Task: estimate the DD-RSH-CAM result for Cd1 Mg1 S4 Zn2 in Amm2.
Answer: calculated direct band gap 3.854 eV

Task: estimate the MACE-MPA-0 (machine-learned potential) result for Al1 Ga3 Mn2 Ti2 in I4mm.
Answer: G_VRH 61.42 GPa, Young's modulus (Voigt–Reuss–Hill average) 156.8 GPa, highest phonon frequency at q = 0 for the cell used in the calculation 279.3 1/cm, energy relative to the composition-weighted average of TiMnAl2 and TiMnGa2 in their P4/mmm forms -1.174 meV atom⁻¹, Poisson's ratio from the Hill-averaged bulk and shear moduli 0.277 and polycrystalline P-wave velocity 5.659 km/s

Q: What does PBEsol give for Sr3Ca3SnS8 in R-3m (+3% uniaxial strain along [11-20], other dimensions held) (remark: without LO-TO splitting)?
A: The highest optical phonon frequency at Γ is 261 1/cm.

As measured, unstrained Au3In (Pmmn) has a volume of 17.98 Å³/atom (diffraction).
Q: What does r2SCAN give for epsilon-Au3In ((001) in-plane biaxial strain of -1.5%)?
A: The cell volume per atom is 18.2 Å³/atom.